Computed values

tetragonal Mn3 Ta2 Ti1 (P4/mmm); MACE-MPA-0 (machine-learned potential); cell volume per atom: 14.0 A^3/atom
cubic BaZrO3 (Pm-3m); r2SCAN meta-GGA; cell volume per atom: 14.9 A^3/atom [expt.: volume 14.73 Å³/atom (diffraction)]
BaSrCu2O4 (P-1); MACE-MPA-0 (machine-learned potential); cell volume per atom: 15.9 A^3/atom
tetragonal Ir1 Sb1 Zr1 (P-42m); DFT-LDA; cell volume per atom: 21.0 A^3/atom
hexagonal Cu2 Hf1 (P6/mmm); r2SCAN meta-GGA; cell volume per atom: 14.8 A^3/atom
trigonal Ge1 Mn6 Nb4 Si1 (P-3m1); DFT (PBEsol); cell volume per atom: 13.1 A^3/atom
monoclinic Au6 Sc1 Zr2 (C2/m); DFT (PBEsol); cell volume per atom: 18.3 A^3/atom
rhombohedral Co6 Nb6 Ta1 (R-3m); r2SCAN meta-GGA; cell volume per atom: 14.1 A^3/atom
Ba2Ag2AsSb (Amm2); DFT (PBEsol); cell volume per atom: 28.6 A^3/atom
Ta2Ge (I4/mcm); DFT (PBEsol); cell volume per atom: 16.5 A^3/atom
SrMgAg (Fmmm); r2SCAN meta-GGA; cell volume per atom: 28.4 A^3/atom
rhombohedral Ba1 O9 Si3 Sr2 (R3m); DFT (PBEsol); cell volume per atom: 11.1 A^3/atom
orthorhombic Au1 Ca2 Cu1 (Cmmm); DFT (PBEsol); cell volume per atom: 22.1 A^3/atom
tetragonal Au1 Ni3 Zn2 (P4/mmm); SevenNet-0 (machine-learned potential) (remark: doubtful: it relaxed to a cell whose proportions differ from the given one's by over 8%); cell volume per atom: 12.7 A^3/atom
Pt2NiCu3 (I41/amd); r²SCAN+rVV10; cell volume per atom: 12.5 A^3/atom
CaAlAsO (P63mc); r2SCAN meta-GGA; cell volume per atom: 18.5 A^3/atom